DFT results

Zr2I3Br (No. 8)
functional: r2SCANh
computed band gap: 0.75 eV

NaBeSb (No. 198)
functional: DFT-HSE06
computed band gap: 1.53 eV

CdTi(BO3)2 (R-3)
functional: DFT-r2SCAN
computed band gap: 3.17 eV

Na3LuSnO5 (C2/m)
functional: DFT-HSE06
computed band gap: 4.39 eV

Na2Zn2AsP (No. 99)
functional: r2SCANh
computed band gap: 1.57 eV

BeH2B2O5 (No. 5)
functional: r2SCAN0
computed band gap: 7.70 eV

CaW2O7 (No. 36)
functional: DFT-HSE06
computed band gap: 3.09 eV

CsAsS2 (No. 9)
functional: DFT-r2SCAN
computed band gap: 2.79 eV

tungsten sulfoselenide (No. 164)
functional: DFT-HSE06
computed band gap: 1.39 eV
expt.: WSeS (P3m1): optical gap 1.89 eV (film, 1 layer, 4 K, reflectance contrast and photoluminescence)

Lu3Au3Sb4 (No. 220)
functional: DFT-HSE06
computed band gap: 0.98 eV

titanite-type CaAlSiO4F
functional: DFT-r2SCAN
computed band gap: 6.18 eV

LaFeO4 (No. 141)
functional: r2SCAN+U
computed band gap: 0.46 eV

SbTe2 (C2/m)
functional: r2SCAN+rVV10
computed band gap: 0.00 eV

tungsten diphosphide (No. 12)
functional: DFT-HSE06
computed band gap: 0.00 eV
expt.: WP2 (Cmc21): band gap 0 eV (a metal, no gap)

Sr2NiRhO6 (C2/m)
functional: r2SCAN+U
computed band gap: 0.10 eV

Rb2CaMgI6 (Fm-3m)
functional: DD-RSH-CAM with spin-orbit coupling
computed band gap: 4.76 eV